{"formula": "YMg4Cu", "sg": "Cmmm, No. 65", "xc": "r2SCAN meta-GGA", "phonon-limited resistivity at 300 K along the best direction [μΩ cm]": 15.68}
{"formula": "RbCuS4", "sg": "C2/c", "case": "(041) surface", "xc": "r2SCAN meta-GGA", "surface energy [J/m²]": 0.18}
{"formula": "BaCdZnSb2", "sg": "Pnma, No. 62", "xc": "HSE06+D3", "energy of formation [eV per atom]": -0.65}
{"formula": "Li2MgSi", "sg": "F-43m, No. 216", "xc": "HSE06 hybrid DFT", "computed least direct gap [eV]": 2.58}
{"formula": "K2In2BiSb", "sg": "C2/m, No. 12", "xc": "r2SCAN+rVV10", "energy of formation [eV per atom]": -0.46}
{"formula": "TaBO4", "sg": "I4_1/amd, No. 141", "xc": "r2SCAN meta-GGA", "shear modulus [GPa]": 171, "Young's modulus [GPa]": 432}
{"formula": "NaCa2Bi3", "sg": "P-62m, No. 189", "xc": "r2SCAN meta-GGA", "field gradient Vzz at Bi [10²¹ V/m²]": 90.47, "asymmetry η of the gradient at Bi": 0.28, "frequency of ²⁰⁹Bi's highest NQR line [MHz]": 152.9}
{"formula": "SrTa2N4", "sg": "P2_1, No. 4", "xc": "HSE06 hybrid DFT", "static permittivity": 12.6}
{"formula": "Ca2NiCoN2", "sg": "P4_2/mnm, No. 136", "xc": "r2SCAN meta-GGA", "density [g/cm³]": 4.26, "cohesive energy [eV/atom]": 4.58, "states at Fermi level [per eV per atom]": 0.233}
{"formula": "Ti4Os3", "sg": "I4/mmm, No. 139", "xc": "r2SCAN meta-GGA", "density [g/cm³]": 12.16, "energy above competing phases [meV/atom]": 7, "cohesive energy [eV/atom]": 6.86, "states at Fermi level [per eV per atom]": 0.47}
{"formula": "Cu2O", "sg": "Pn-3m", "xc": "r2SCAN+U", "highest vibration at Γ, without the longitudinal shift [cm⁻¹]": 643, "share of the strongest infrared line in the strength of all [%]": 98, "strength of the strongest infrared line [km/mol per formula unit]": 579, "strength per volume of all the infrared lines [km/mol per Å³]": 15.27, "frequency of the strongest infrared line [cm⁻¹]": 643, "observed": "highest zone-centre phonon = 605 cm⁻¹ (cuprite, single crystal, infrared reflectance with Kramers-Kronig transformation)"}
{"formula": "La3IrO7", "sg": "Cmcm, No. 63", "xc": "r2SCAN meta-GGA", "computed Kane energy of the transition across the least direct gap [eV]": 0.00}